Relaxed structures from a DFT study of C on O's site in GeO2 (P42/mnm)

They can include metastable forms and reference structures, such as a clean host or a free molecule. Learned potentials proposed many of the starting structures, and made any amorphous part.

A periodic cell (CGe32O63, charge +3, net moment 1 μB), relaxed in HSE06 with forces of up to 0.23 eV/Å left:
96
Lattice="0 8.8233 -5.7402 8.8233 0 -5.7402 -8.8233 0 -5.7402" pbc="T T T"
O 1.235 8.497 -15.962
O -1.321 7.445 -14.428
Ge -0.155 8.811 -14.278
O 0.824 3.603 -12.96
O -0.891 5.29 -12.985
O -3.509 7.95 -12.976
Ge -2.214 6.6 -12.929
Ge 2.183 6.592 -12.94
O 0.775 7.906 -12.932
O 5.308 7.938 -12.894
Ge -0.086 4.479 -11.558
Ge -4.351 8.74 -11.553
O -1.368 3.076 -11.517
O 1.329 5.747 -11.51
O -3.076 5.756 -11.506
O -5.678 7.398 -11.508
O -1.374 7.466 -11.504
O 3.049 7.455 -11.512
Ge 0 8.802 -11.484
Ge 4.409 8.806 -11.479
Ge 2.204 2.684 -10.206
O -0.801 0.859 -10.079
Ge -2.232 2.233 -10.075
O -3.553 3.543 -10.073
O 0.752 3.61 -10.104
O 5.259 3.568 -10.069
O -5.239 5.188 -10.074
O 3.52 5.231 -10.076
O -0.887 5.283 -10.072
Ge -6.462 6.489 -10.075
Ge -2.204 6.615 -10.068
Ge 2.188 6.619 -10.076
Ge 6.589 6.573 -10.064
O 0.844 7.95 -10.07
O 5.277 7.948 -10.069
O -3.553 7.976 -10.062
C 1.987 0.811 -9.822
O -5.762 3.023 -8.65
O 3.028 3.05 -8.659
O -7.511 5.823 -8.698
O -3.05 1.339 -8.637
O -1.344 3.047 -8.639
Ge -4.403 4.369 -8.625
Ge -0.055 4.449 -8.614
Ge 4.431 4.441 -8.643
O -3.07 5.761 -8.644
O 1.321 5.768 -8.625
O 5.753 5.77 -8.633
O -5.736 7.407 -8.616
O 3.054 7.449 -8.635
O -1.343 7.472 -8.612
Ge -4.346 8.738 -8.561
Ge 4.407 8.806 -8.646
O 1.459 1.049 -8.538
Ge -6.65 2.173 -7.278
O -5.269 0.785 -7.179
O 3.6 0.838 -7.184
O -0.887 0.867 -7.166
Ge -2.242 2.215 -7.195
Ge 2.261 2.198 -7.172
Ge 6.586 2.222 -7.206
O 0.858 3.525 -7.23
O 5.25 3.543 -7.224
O -3.534 3.57 -7.204
O 3.541 5.233 -7.206
O -5.268 5.252 -7.217
O -0.865 5.253 -7.177
Ge -2.207 6.579 -7.225
Ge 2.21 6.606 -7.199
O 0.878 8.047 -7.163
O 1.361 1.333 -5.798
O 5.79 1.331 -5.76
O -1.37 3.033 -5.767
O 3.081 3.046 -5.773
O -5.678 3.095 -5.848
Ge -0.004 4.372 -5.764
Ge 4.442 4.388 -5.785
Ge -4.361 4.465 -5.781
O -3.054 5.772 -5.773
Ge -0.18 8.768 -5.831
O -3.134 1.347 -5.742
O 1.323 5.83 -5.734
O -1.318 7.414 -5.736
Ge 2.208 2.186 -4.36
O 0.868 3.559 -4.352
O -0.876 0.832 -4.338
O 3.562 0.837 -4.329
Ge -2.22 2.19 -4.33
O -0.886 5.235 -4.347
O -5.454 0.642 -4.184
O 1.327 1.335 -2.978
Ge 0.007 0.001 -2.918
O -3.089 1.331 -2.9
O -1.367 3.04 -2.904
Ge -0.019 4.399 -2.93
O -0.833 0.9 -1.46

A periodic cell (CGe32O63, charge +2), relaxed in HSE06 with forces of up to 0.35 eV/Å left:
96
Lattice="0 8.8233 -5.7402 8.8233 0 -5.7402 -8.8233 0 -5.7402" pbc="T T T"
O 0.994 8.241 -15.634
O 1.34 5.82 -14.382
O -1.344 7.478 -14.358
Ge -0.018 8.809 -14.176
O 0.871 3.511 -12.924
O -0.831 5.259 -12.923
Ge -2.203 6.622 -12.92
Ge 2.219 6.61 -12.916
O 0.855 7.941 -12.852
O -3.565 7.995 -12.924
O 5.299 7.966 -12.923
O 2.933 2.933 -11.473
O -1.317 3.045 -11.503
Ge -4.394 4.434 -11.499
Ge 0.02 4.418 -11.477
O 1.37 5.74 -11.489
O -3.055 5.771 -11.5
O -5.78 7.509 -11.503
O -1.349 7.474 -11.495
O 3.085 7.453 -11.489
Ge 4.434 8.815 -11.485
C 0.716 0.697 -10.582
Ge -2.219 2.299 -10.051
O 5.236 3.55 -10.069
O -3.542 3.586 -10.068
O 3.548 5.236 -10.07
O -5.242 5.283 -10.069
O -0.852 5.266 -10.057
Ge -6.528 6.611 -10.051
Ge -2.192 6.633 -10.072
Ge 2.228 6.601 -10.065
O -3.557 7.974 -10.057
O 0.876 7.972 -10.09
O 5.287 7.956 -10.054
Ge 2.106 2.106 -9.96
O 0.829 3.526 -10.035
Ge 6.575 6.577 -10.023
O -0.583 0.977 -9.904
O -5.713 3.111 -8.703
O -3.006 1.342 -8.643
O 5.749 1.378 -8.634
O -1.374 3.101 -8.595
O 3.05 3.051 -8.616
O 7.455 3.086 -8.633
Ge -4.379 4.448 -8.629
Ge 0.011 4.426 -8.608
Ge 4.381 4.383 -8.63
O 1.376 5.749 -8.635
O -3.069 5.757 -8.639
O 5.749 5.751 -8.6
O -5.718 7.447 -8.593
O -1.356 7.469 -8.641
O 3.084 7.456 -8.633
Ge 4.418 8.817 -8.626
O 1.355 1.363 -8.397
O 0.871 7.936 -7.36
Ge -6.49 2.335 -7.318
O -5.314 0.872 -7.184
Ge -2.216 2.221 -7.175
Ge 6.586 2.245 -7.202
O -3.604 3.535 -7.183
O 5.255 3.558 -7.181
O -5.291 5.219 -7.182
O -0.86 5.298 -7.184
O 3.555 5.257 -7.182
Ge -2.248 6.576 -7.219
Ge 2.241 6.589 -7.203
O -0.887 0.855 -7.111
O 3.613 0.869 -7.15
Ge 2.24 2.242 -7.135
O 0.868 3.617 -7.149
Ge -0.189 8.639 -6.154
O -3.069 5.756 -5.755
O -1.377 7.446 -5.755
Ge -4.406 0.021 -5.737
Ge 0.009 0.01 -5.733
O 5.865 1.319 -5.725
O -3.085 1.372 -5.749
O 1.364 1.366 -5.72
O -1.371 3.086 -5.75
O 3.081 3.082 -5.732
Ge -4.419 4.405 -5.746
Ge -0.009 4.437 -5.745
O 1.316 5.869 -5.726
O -5.296 0.829 -4.293
O -0.853 0.877 -4.349
O 3.589 0.861 -4.315
Ge -2.223 2.229 -4.324
Ge 2.209 2.21 -4.343
O 0.86 3.591 -4.314
O -0.87 5.289 -4.314
Ge 0.013 0.013 -3.011
Ge -4.397 0.011 -2.867
O 1.385 1.386 -2.88
Ge -0.007 4.421 -2.887
O -0.886 0.876 -1.617

A periodic cell (CGe32O63, charge +1, net moment 1 μB), relaxed in HSE06 with forces of up to 0.22 eV/Å left:
96
Lattice="0 8.8233 -5.7402 8.8233 0 -5.7402 -8.8233 0 -5.7402" pbc="T T T"
O 0.828 7.933 -15.762
O 3.052 7.478 -14.354
O -1.357 7.469 -14.344
Ge 4.402 8.819 -14.343
O 0.858 3.543 -12.904
O -0.851 5.263 -12.915
Ge -2.198 6.628 -12.908
Ge 2.206 6.618 -12.914
O -3.563 7.975 -12.916
O 0.856 7.974 -12.912
O 5.262 7.963 -12.916
O -1.333 3.046 -11.477
O 3.09 3.093 -11.475
Ge -4.407 4.419 -11.476
Ge -0.006 4.43 -11.485
Ge 4.435 4.437 -11.477
O -3.049 5.776 -11.475
O 1.355 5.758 -11.478
O 5.76 5.762 -11.478
O 7.429 7.432 -11.479
O -5.781 7.493 -11.478
O -1.349 7.478 -11.476
O 3.059 7.471 -11.48
Ge 8.701 8.703 -11.453
Ge -4.396 8.82 -11.486
Ge 4.407 8.82 -11.48
O 0.864 3.518 -10.073
O -0.893 0.83 -10.022
Ge -2.218 2.206 -10.043
Ge 2.303 2.307 -9.976
O -3.548 3.569 -10.049
O 5.27 3.567 -10.034
O -5.257 5.278 -10.049
O -0.842 5.258 -10.043
O 3.566 5.273 -10.035
Ge -6.619 6.608 -10.043
Ge -2.195 6.631 -10.046
Ge 2.206 6.62 -10.044
Ge 6.597 6.599 -10.021
O -3.569 7.984 -10.043
O 0.855 7.97 -10.043
O 5.264 7.963 -10.044
Ge 0.003 0.006 -8.599
O -3.079 1.361 -8.602
O 1.371 1.374 -8.62
O 5.744 1.359 -8.614
O -5.739 3.087 -8.643
O -1.348 3.055 -8.614
O 3.09 3.094 -8.567
O 7.472 3.055 -8.605
Ge -4.392 4.434 -8.616
Ge -0.007 4.405 -8.602
Ge 4.438 4.441 -8.598
O -7.464 5.746 -8.602
O 1.358 5.746 -8.614
O -3.058 5.768 -8.625
O 5.765 5.767 -8.593
O -1.353 7.475 -8.606
O 3.053 7.475 -8.605
Ge 4.408 8.819 -8.618
O -5.28 0.861 -7.165
O -0.852 0.858 -7.172
O 3.554 0.856 -7.176
Ge -2.207 2.209 -7.174
Ge 2.199 2.202 -7.158
Ge 6.604 2.214 -7.172
Ge -6.538 2.286 -7.234
O -3.553 3.568 -7.179
O 0.854 3.556 -7.176
O 5.277 3.571 -7.166
O -5.258 5.273 -7.179
O -0.862 5.265 -7.176
O 3.569 5.28 -7.166
Ge -2.227 6.599 -7.194
Ge 2.211 6.606 -7.173
O 0.845 7.958 -7.178
C -7.571 1.254 -5.85
Ge 0.001 0.003 -5.737
O 5.761 1.348 -5.741
O -3.067 1.357 -5.738
O 1.348 1.351 -5.743
O -1.355 3.061 -5.739
O 3.059 3.062 -5.741
Ge -0.006 4.41 -5.74
O 1.346 5.763 -5.74
O -5.309 0.867 -4.334
O -0.855 0.857 -4.303
O 3.558 0.856 -4.308
Ge -2.206 2.209 -4.304
Ge 2.201 2.204 -4.324
O 0.853 3.56 -4.308
O -0.863 5.266 -4.304
Ge 0.012 0.014 -2.876
O 1.369 1.37 -2.89
Ge -0.007 4.41 -2.877
O -0.866 0.849 -1.437

A periodic cell (CGe32O63, charge +6), relaxed in DD-RSH-CAM with forces of up to 0.34 eV/Å left:
96
Lattice="0 8.8233 -5.7402 8.8233 0 -5.7402 -8.8233 0 -5.7402" pbc="T T T"
O 1.113 8.016 -15.867
O -1.286 7.478 -14.411
O 0.882 7.99 -12.976
O 0.875 3.471 -12.914
O -0.804 5.235 -12.94
Ge -2.136 6.616 -12.925
Ge 2.211 6.612 -12.92
O -3.569 7.974 -12.916
O 5.335 7.964 -12.911
O -1.333 3.048 -11.504
Ge -4.328 4.388 -11.487
Ge 0.053 4.416 -11.501
Ge 4.415 4.442 -11.497
O -3.007 5.758 -11.502
O 1.364 5.771 -11.492
O 3.04 7.441 -11.483
O -1.315 7.484 -11.513
O -6.099 7.833 -11.522
Ge 4.319 8.717 -11.495
C -7.068 8.592 -11.055
O 0.876 3.517 -10.064
O -3.541 3.566 -10.056
O 5.262 3.567 -10.075
O -0.812 5.247 -10.064
O -5.188 5.262 -10.087
Ge -2.146 6.611 -10.089
Ge 2.176 6.629 -10.058
O -3.556 7.981 -10.095
O 0.842 8.001 -10.07
O 5.314 7.964 -10.071
O -0.837 0.923 -10.004
Ge 2.311 2.325 -9.951
Ge -2.192 2.378 -9.986
O 3.556 5.265 -10.044
Ge -6.553 6.391 -9.955
Ge 6.63 6.507 -10.029
O -5.736 3.071 -8.678
Ge 4.471 4.422 -8.658
O -3.031 5.764 -8.662
Ge -4.346 0.035 -8.625
Ge -0.012 0.077 -8.575
O -3.014 1.403 -8.633
O 1.402 1.365 -8.639
O -1.323 3.111 -8.593
O 3.116 3.102 -8.557
Ge -4.38 4.415 -8.596
Ge 0.012 4.401 -8.622
O -7.469 5.725 -8.593
O 1.318 5.77 -8.627
O 5.805 5.755 -8.602
O -5.726 7.407 -8.634
O -1.282 7.489 -8.606
O 2.97 7.476 -8.551
Ge -4.356 8.821 -8.623
Ge -6.517 2.245 -7.276
Ge 6.619 2.382 -7.277
Ge 2.329 6.337 -7.282
O 3.615 0.831 -7.182
O -5.192 0.913 -7.203
O -0.834 0.893 -7.192
Ge 2.246 2.205 -7.157
Ge -2.179 2.255 -7.191
O -3.562 3.569 -7.184
O 0.9 3.583 -7.186
O 5.289 3.57 -7.193
O -5.266 5.247 -7.187
O -0.811 5.278 -7.184
O 3.685 5.265 -7.167
Ge -2.218 6.505 -7.228
Ge 0.034 0.006 -5.808
Ge -4.235 0.159 -5.764
Ge 7.47 0.238 -5.765
O 5.971 1.237 -5.775
O 1.395 1.345 -5.762
O -3.001 1.429 -5.768
O -5.813 2.992 -5.75
O -1.347 3.096 -5.768
O 3.121 3.059 -5.757
Ge -0.004 4.361 -5.763
O -3.05 5.743 -5.752
O 1.443 5.826 -5.786
O -1.307 7.368 -5.767
O -7.355 0.9 -5.723
O -0.863 0.919 -4.419
Ge 2.243 2.198 -4.353
O 3.606 0.832 -4.327
O -5.213 0.89 -4.304
Ge -2.196 2.268 -4.344
O 0.901 3.566 -4.333
O -0.786 5.271 -4.337
Ge -0.101 0.125 -3.058
O 1.385 1.288 -2.865
O -2.998 1.388 -2.89
O -1.314 3.093 -2.93
Ge 0.037 4.383 -2.886
O -0.771 0.875 -1.522

A periodic cell (CGe32O63, charge +5, net moment 1 μB), relaxed in DD-RSH-CAM with forces of up to 0.19 eV/Å left:
96
Lattice="0 8.8233 -5.7402 8.8233 0 -5.7402 -8.8233 0 -5.7402" pbc="T T T"
O 2.981 7.503 -14.374
O 1.321 5.778 -14.336
O -1.383 7.402 -14.344
Ge 4.407 8.78 -14.32
Ge -2.175 6.413 -12.985
O -3.593 7.875 -12.977
O 0.812 3.501 -12.905
O -0.818 5.23 -12.904
Ge 2.165 6.616 -12.875
O 5.244 7.934 -12.918
O 0.8 7.953 -12.85
O -1.388 3.043 -11.486
O 2.925 3.098 -11.459
Ge -0.002 4.363 -11.471
Ge 4.372 4.439 -11.469
O -3.032 5.723 -11.474
O 1.332 5.731 -11.468
O 3.026 7.468 -11.472
O -1.568 7.577 -11.475
Ge -3.101 8.562 -11.477
Ge 4.387 8.799 -11.491
O -6.068 7.79 -11.377
O -0.865 0.828 -10.081
Ge -2.272 2.208 -10.059
O 5.203 3.558 -10.054
Ge 2.177 6.611 -10.05
O 5.256 7.925 -10.065
O 0.804 7.96 -10.059
O -3.58 3.547 -10.036
O 0.799 3.513 -10.032
O -0.826 5.232 -10.045
O -5.209 5.269 -10.043
O 3.529 5.281 -10.03
Ge -6.528 6.449 -9.966
Ge -2.174 6.418 -9.963
Ge 6.594 6.564 -10.047
O -3.604 7.867 -9.981
Ge 2.175 2.325 -9.949
Ge 4.435 8.734 -8.672
Ge -0.04 8.819 -8.651
Ge -0.044 0.002 -8.567
O -3.116 1.328 -8.559
O 1.347 1.379 -8.579
O -5.734 3.037 -8.607
O -1.374 3.052 -8.631
O 3.059 3.08 -8.574
O 7.431 3.075 -8.589
Ge -4.396 4.37 -8.574
Ge 0.001 4.398 -8.573
Ge 4.361 4.437 -8.602
O -3.058 5.681 -8.572
O 5.746 5.697 -8.633
O 1.332 5.759 -8.617
O -1.395 7.425 -8.618
O 3.009 7.51 -8.574
O 3.545 0.833 -7.197
Ge 2.212 2.212 -7.151
Ge 6.535 2.223 -7.177
Ge -6.622 2.305 -7.224
Ge -2.185 2.296 -7.203
O 5.223 3.57 -7.184
O -5.287 5.258 -7.185
O -0.841 5.263 -7.158
Ge -2.227 6.575 -7.167
Ge 2.106 6.626 -7.203
O 0.741 7.959 -7.19
O -0.896 0.848 -7.15
O -3.596 3.53 -7.137
O 0.861 3.578 -7.147
O 3.538 5.335 -7.125
O -5.53 0.799 -6.823
Ge 8.577 0 -5.842
O 5.734 1.331 -5.75
Ge 0.093 0.096 -5.724
C -6.059 0.32 -5.65
O -3.037 1.431 -5.737
O 1.376 1.376 -5.724
O 3.063 3.048 -5.721
O -1.357 3.083 -5.734
Ge -0.015 4.398 -5.723
Ge 4.394 4.374 -5.75
O -3.067 5.744 -5.739
O 1.367 5.86 -5.678
O -1.366 7.426 -5.722
O -7.354 0.989 -5.61
O -5.471 0.831 -4.507
O 3.558 0.825 -4.282
O -0.896 0.857 -4.325
Ge 2.219 2.191 -4.291
Ge -2.216 2.323 -4.274
O 0.873 3.57 -4.295
O -0.854 5.247 -4.299
O -3.135 1.355 -2.929
O 1.351 1.359 -2.857
Ge -0.009 4.377 -2.887
O -0.913 0.883 -1.491

A periodic cell (CGe32O63, charge +4), relaxed in DD-RSH-CAM with forces of up to 0.27 eV/Å left:
96
Lattice="0 8.8233 -5.7402 8.8233 0 -5.7402 -8.8233 0 -5.7402" pbc="T T T"
O 1.219 8.514 -15.983
O -1.334 7.434 -14.408
Ge -0.169 8.813 -14.261
O -0.856 5.252 -12.984
O -3.549 7.973 -12.976
O 0.868 3.503 -12.934
Ge -2.212 6.6 -12.929
Ge 2.177 6.588 -12.939
O 0.771 7.911 -12.927
O 5.297 7.934 -12.894
Ge 8.608 8.738 -11.551
O -1.354 3.063 -11.512
Ge -0.086 4.471 -11.538
O 1.326 5.738 -11.511
O -3.055 5.768 -11.518
O -5.693 7.41 -11.512
O 3.04 7.439 -11.508
O -1.374 7.47 -11.508
Ge -4.371 8.745 -11.542
Ge -0.003 8.798 -11.473
Ge 4.407 8.799 -11.481
Ge 2.195 2.702 -10.164
O -0.828 0.829 -10.065
Ge -2.241 2.231 -10.07
O -3.524 3.57 -10.092
O 0.748 3.628 -10.088
O 5.224 3.551 -10.085
O -5.193 5.216 -10.093
O 3.507 5.196 -10.09
O -0.887 5.288 -10.063
Ge -6.453 6.469 -10.074
Ge -2.193 6.633 -10.073
Ge 2.181 6.618 -10.072
Ge 6.585 6.562 -10.055
O 5.268 7.947 -10.065
O -3.567 7.978 -10.058
O 0.853 7.97 -10.055
C 1.968 0.809 -9.836
O -5.693 3.092 -8.762
O -7.489 5.78 -8.685
Ge 4.392 8.807 -8.651
O 1.445 1.048 -8.555
O -3.075 1.348 -8.63
O -1.357 3.043 -8.635
O 3.027 3.043 -8.647
Ge -4.338 4.424 -8.648
Ge 4.438 4.443 -8.645
Ge -0.066 4.456 -8.602
O -3.048 5.775 -8.641
O 1.324 5.772 -8.62
O 5.76 5.765 -8.63
O -5.75 7.393 -8.617
O -1.348 7.478 -8.607
O 3.047 7.453 -8.632
Ge -4.357 8.735 -8.559
Ge -6.489 2.326 -7.416
O -5.34 0.842 -7.163
O 3.59 0.824 -7.184
O -0.894 0.864 -7.152
Ge -2.247 2.209 -7.192
Ge 2.257 2.189 -7.174
Ge 6.588 2.22 -7.202
O 0.844 3.524 -7.229
O 5.256 3.547 -7.231
O -3.558 3.558 -7.203
O -5.261 5.233 -7.219
O 3.557 5.236 -7.213
O -0.866 5.254 -7.168
Ge -2.204 6.589 -7.219
Ge 2.214 6.602 -7.197
O 0.866 8.055 -7.149
O -5.773 3.036 -5.889
O 1.36 1.33 -5.8
O 5.788 1.338 -5.76
O -1.389 3.027 -5.762
O 3.08 3.045 -5.789
Ge -0.011 4.364 -5.761
Ge 4.455 4.393 -5.801
Ge -4.347 4.48 -5.791
O -3.05 5.769 -5.769
O -3.141 1.341 -5.737
O 1.341 5.821 -5.733
O -1.34 7.396 -5.727
Ge 2.209 2.182 -4.401
O 0.86 3.541 -4.355
O -0.848 0.842 -4.318
O 3.556 0.832 -4.336
Ge -2.223 2.179 -4.324
O -0.874 5.228 -4.338
O -5.475 0.631 -4.178
Ge 0.017 0.007 -2.895
O -3.084 1.328 -2.896
O 1.385 1.378 -2.921
O -1.369 3.034 -2.9
Ge -0.011 4.372 -2.927
O -0.811 0.906 -1.438

A periodic cell (CGe32O63, charge +3, net moment 1 μB), relaxed in DD-RSH-CAM with forces of up to 0.24 eV/Å left:
96
Lattice="0 8.8233 -5.7402 8.8233 0 -5.7402 -8.8233 0 -5.7402" pbc="T T T"
O 1.231 8.529 -15.974
O -1.324 7.444 -14.426
Ge -0.159 8.814 -14.274
O 0.814 3.61 -12.963
O -0.89 5.29 -12.984
O -3.511 7.942 -12.98
Ge -2.213 6.597 -12.927
Ge 2.184 6.59 -12.942
O 0.771 7.91 -12.93
O 5.3 7.937 -12.896
Ge -0.086 4.481 -11.559
Ge -4.346 8.73 -11.559
O -1.369 3.072 -11.516
O -3.07 5.756 -11.506
O 1.333 5.751 -11.512
O -5.685 7.399 -11.509
O -1.379 7.464 -11.502
O 3.044 7.451 -11.511
Ge -0.004 8.798 -11.481
Ge 4.408 8.806 -11.48
Ge 2.209 2.699 -10.198
O -0.815 0.845 -10.076
Ge -2.234 2.232 -10.074
O -3.554 3.544 -10.074
O 0.756 3.63 -10.105
O 5.251 3.568 -10.068
O -5.222 5.186 -10.075
O 3.531 5.235 -10.073
O -0.885 5.283 -10.072
Ge -6.45 6.474 -10.073
Ge -2.203 6.615 -10.069
Ge 2.189 6.62 -10.074
Ge 6.59 6.573 -10.065
O 5.273 7.949 -10.069
O -3.564 7.976 -10.062
O 0.841 7.95 -10.07
C 1.985 0.821 -9.817
O -5.762 3.029 -8.66
O -7.5 5.818 -8.697
O -3.046 1.342 -8.636
O -1.347 3.047 -8.641
O 3.021 3.053 -8.65
Ge -4.393 4.371 -8.623
Ge 4.437 4.447 -8.641
Ge -0.057 4.452 -8.614
O -3.061 5.76 -8.643
O 1.326 5.768 -8.624
O 5.764 5.769 -8.636
O -5.74 7.399 -8.616
O -1.353 7.468 -8.613
O 3.048 7.451 -8.633
Ge -4.354 8.739 -8.561
Ge 4.409 8.806 -8.648
O 1.457 1.047 -8.537
Ge -6.635 2.186 -7.295
O -5.25 0.784 -7.181
O 3.598 0.832 -7.182
O -0.887 0.865 -7.161
Ge -2.242 2.214 -7.196
Ge 2.258 2.194 -7.169
Ge 6.587 2.221 -7.208
O 0.849 3.527 -7.23
O 5.25 3.546 -7.224
O -3.539 3.564 -7.203
O 3.555 5.235 -7.205
O -5.256 5.252 -7.219
O -0.86 5.254 -7.176
Ge -2.211 6.58 -7.225
Ge 2.212 6.604 -7.201
O 0.863 8.041 -7.165
O 1.364 1.334 -5.796
O 5.79 1.337 -5.763
O -1.38 3.031 -5.767
O 3.076 3.043 -5.772
O -5.687 3.115 -5.847
Ge -0.006 4.368 -5.765
Ge 4.447 4.385 -5.788
Ge -4.361 4.467 -5.781
O -3.049 5.769 -5.772
Ge -0.189 8.765 -5.83
O -3.126 1.342 -5.739
O 1.34 5.824 -5.736
O -1.328 7.414 -5.736
Ge 2.205 2.183 -4.362
O 0.857 3.557 -4.355
O -0.87 0.83 -4.336
O 3.567 0.833 -4.332
Ge -2.222 2.187 -4.327
O -0.876 5.236 -4.346
O -5.463 0.631 -4.171
O 1.334 1.334 -2.981
Ge 0.008 0 -2.917
O -3.088 1.33 -2.9
O -1.374 3.038 -2.904
Ge -0.02 4.398 -2.93
O -0.832 0.896 -1.461

A periodic cell (CGe32O63, charge +2), relaxed in DD-RSH-CAM with forces of up to 0.31 eV/Å left:
96
Lattice="0 8.8233 -5.7402 8.8233 0 -5.7402 -8.8233 0 -5.7402" pbc="T T T"
O 0.987 8.247 -15.608
O 1.351 5.818 -14.38
O -1.352 7.471 -14.348
Ge -0.018 8.808 -14.169
O 0.869 3.519 -12.929
O -0.828 5.252 -12.925
Ge -2.206 6.619 -12.919
Ge 2.221 6.61 -12.916
O -3.572 7.997 -12.925
O 5.296 7.966 -12.924
O 0.853 7.946 -12.846
O 2.915 2.916 -11.474
O -1.317 3.037 -11.502
Ge -4.391 4.435 -11.504
Ge 0.021 4.417 -11.479
O 1.372 5.743 -11.489
O -3.053 5.772 -11.499
O 3.082 7.447 -11.488
O -5.788 7.509 -11.503
O -1.355 7.47 -11.496
Ge 4.435 8.814 -11.485
C 0.69 0.677 -10.564
O -3.544 3.592 -10.07
O 5.231 3.554 -10.071
O 3.553 5.232 -10.071
O -5.235 5.282 -10.07
O -0.848 5.262 -10.057
Ge -2.191 6.634 -10.075
Ge 2.229 6.597 -10.065
O -3.562 7.976 -10.057
O 0.873 7.973 -10.096
O 5.291 7.962 -10.053
Ge 2.101 2.102 -9.954
Ge -2.226 2.305 -10.049
O 0.826 3.531 -10.033
Ge -6.522 6.604 -10.048
Ge 6.577 6.578 -10.019
O -0.577 0.976 -9.874
O -5.71 3.114 -8.706
O -3.008 1.353 -8.64
O 5.75 1.381 -8.635
O 3.049 3.05 -8.613
O -1.38 3.102 -8.595
O 7.451 3.083 -8.634
Ge -4.378 4.449 -8.626
Ge 0.009 4.426 -8.609
Ge 4.378 4.38 -8.63
O -3.068 5.757 -8.64
O 1.38 5.75 -8.636
O 5.751 5.753 -8.601
O -5.72 7.443 -8.594
O -1.363 7.462 -8.643
O 3.081 7.452 -8.635
Ge 4.418 8.819 -8.626
O 1.365 1.37 -8.391
O 0.864 7.938 -7.376
Ge -6.485 2.339 -7.322
O -5.305 0.87 -7.189
Ge -2.215 2.222 -7.176
Ge 6.585 2.247 -7.206
O -3.603 3.543 -7.179
O 5.255 3.563 -7.183
O -5.282 5.221 -7.178
O -0.86 5.297 -7.185
O 3.561 5.257 -7.183
Ge -2.251 6.573 -7.221
Ge 2.245 6.587 -7.206
O -0.88 0.855 -7.106
O 3.619 0.86 -7.148
Ge 2.242 2.243 -7.132
O 0.859 3.62 -7.148
Ge -0.195 8.629 -6.171
O -3.064 5.761 -5.751
O -1.384 7.44 -5.763
Ge -4.408 0.022 -5.738
Ge 0.008 0.009 -5.732
O 5.867 1.33 -5.729
O -3.081 1.374 -5.749
O 1.37 1.371 -5.719
O -1.377 3.084 -5.748
O 3.081 3.082 -5.732
Ge -4.403 4.421 -5.746
Ge -0.01 4.437 -5.745
O 1.327 5.87 -5.729
O -0.851 0.874 -4.356
O -5.292 0.828 -4.292
O 3.595 0.856 -4.316
Ge -2.227 2.231 -4.324
Ge 2.21 2.212 -4.346
O 0.855 3.597 -4.316
O -0.863 5.292 -4.313
Ge 0.013 0.014 -3.025
Ge -4.398 0.009 -2.868
O 1.393 1.395 -2.885
Ge -0.006 4.42 -2.885
O -0.884 0.867 -1.633

A periodic cell (CGe32O63, charge +1, net moment 1 μB), relaxed in DD-RSH-CAM with forces of up to 0.17 eV/Å left:
96
Lattice="0 8.8233 -5.7402 8.8233 0 -5.7402 -8.8233 0 -5.7402" pbc="T T T"
O 0.82 7.934 -15.761
O 3.049 7.477 -14.354
O -1.364 7.462 -14.341
Ge 4.403 8.82 -14.342
O 0.86 3.552 -12.907
O -0.847 5.258 -12.915
Ge -2.197 6.629 -12.904
Ge 2.207 6.619 -12.915
O -3.567 7.978 -12.915
O 0.853 7.977 -12.913
O 5.259 7.965 -12.916
O -1.331 3.036 -11.478
O 3.083 3.086 -11.473
Ge -4.406 4.419 -11.475
Ge -0.001 4.429 -11.486
Ge 4.434 4.436 -11.476
O -3.046 5.78 -11.474
O 1.359 5.763 -11.478
O 5.76 5.762 -11.478
O 7.424 7.427 -11.479
O -5.79 7.495 -11.478
O -1.351 7.475 -11.475
O 3.056 7.468 -11.479
Ge 8.691 8.693 -11.454
Ge 4.409 8.82 -11.479
O 0.87 3.522 -10.072
O -0.892 0.822 -10.021
Ge -2.216 2.205 -10.041
Ge 2.317 2.32 -9.959
O -3.55 3.573 -10.049
O 5.267 3.571 -10.034
O -0.836 5.25 -10.043
O -5.253 5.276 -10.05
O 3.569 5.27 -10.034
Ge -6.621 6.609 -10.041
Ge -2.196 6.629 -10.048
Ge 2.207 6.62 -10.043
Ge 6.595 6.597 -10.021
O -3.577 7.99 -10.043
O 0.85 7.972 -10.045
O 5.261 7.964 -10.043
Ge 0.002 0.004 -8.599
O -3.073 1.365 -8.602
O 1.378 1.381 -8.616
O 5.745 1.363 -8.615
O -5.74 3.086 -8.647
O -1.349 3.052 -8.614
O 3.095 3.097 -8.555
Ge -4.392 4.434 -8.616
Ge -0.005 4.405 -8.602
Ge 4.443 4.445 -8.596
O 1.362 5.748 -8.615
O -7.461 5.752 -8.602
O -3.057 5.769 -8.625
O 5.768 5.77 -8.592
O -1.362 7.465 -8.61
O 3.05 7.474 -8.605
Ge 4.409 8.821 -8.617
O -5.272 0.863 -7.167
O -0.849 0.856 -7.172
O 3.558 0.852 -7.174
Ge -2.207 2.21 -7.175
Ge 2.198 2.2 -7.153
Ge 6.605 2.212 -7.175
Ge -6.535 2.289 -7.243
O -3.557 3.571 -7.178
O 0.849 3.561 -7.174
O 5.277 3.577 -7.163
O -5.255 5.269 -7.179
O -0.86 5.262 -7.176
O 3.575 5.279 -7.163
Ge -2.23 6.596 -7.195
Ge 2.209 6.607 -7.175
O 0.833 7.952 -7.184
C -7.574 1.252 -5.874
Ge -4.396 0.001 -5.746
Ge 0 0.002 -5.738
O -3.063 1.361 -5.738
O 1.35 1.353 -5.742
O 5.766 1.353 -5.741
O -1.358 3.058 -5.739
O 3.055 3.058 -5.739
Ge -0.006 4.411 -5.739
O 1.351 5.768 -5.741
O -5.305 0.873 -4.332
O -0.853 0.853 -4.305
O 3.563 0.851 -4.309
Ge -2.206 2.209 -4.303
Ge 2.2 2.202 -4.324
O 0.848 3.565 -4.308
O -0.861 5.263 -4.303
Ge 0.009 0.011 -2.878
O 1.371 1.372 -2.897
O -1.352 3.053 -2.865
Ge -0.005 4.412 -2.876
O -0.872 0.837 -1.443
